First-principles data

[HSE06] IrO2 (P42/mnm): magnetization M = 0.00 Bohr magnetons per atom
[r2SCAN+D3] hexagonal Ti5Si3 (titanium silicide) (#193): magnetization M = 0.00 Bohr magnetons per atom
[BLYP] hexagonal Pt2B (platinum boride) (#194): magnetization M = 0.00 Bohr magnetons per atom
[rVV10] alpha-Co (#194): magnetization M = 1.58 Bohr magnetons per atom; vs lab value: saturation moment per atom = 1.715 μB (hexagonal, near 0 K)
[r2SCANh] orthorhombic CsGdCdSe3 (cesium gadolinium cadmium selenide) (#63) (remark: in its own antiferromagnetic order): magnetization M = 0.00 Bohr magnetons per atom
[RPBE] tetragonal LiGdF4 (lithium gadolinium fluoride) (#88) (remark: in its own antiferromagnetic order): magnetization M = 0.00 Bohr magnetons per atom
[PBE+D3] gamma′-Ni3Al (Pm-3m): magnetization M = 0.18 Bohr magnetons per atom; vs lab value: net moment = 0.0563 μB/atom (at a low temperature)
[MS2] monoclinic Fe1 Ge3 K2 Se8 (#4): magnetization M = 0.00 Bohr magnetons per atom